{"compound": "Cs₂MgSn₃Se₈", "space_group": "No. 19", "measured": "volume = 33.29 Å³/atom (293 K, diffraction)", "method": "B3LYP", "remark": "it relaxed far from the starting structure", "volume per atom [Å^3/atom]": 41}
{"compound": "MnP-type CrAs", "method": "r2SCAN", "elastic tensor component C44 [GPa]": 99.1, "elastic tensor component C66 [GPa]": 56.9}
{"compound": "Zr₂Co", "space_group": "No. 140", "measured": "volume = 18.62 Å³/atom (diffraction)", "method": "vdW-DF-cx", "volume per atom [Å^3/atom]": 18}
{"compound": "Ag₂GeS₃", "space_group": "No. 36", "measured": "formation enthalpy = -198 kJ/mol (298 K, EMF)", "method": "revTPSS", "E_form [eV/atom]": -0.1}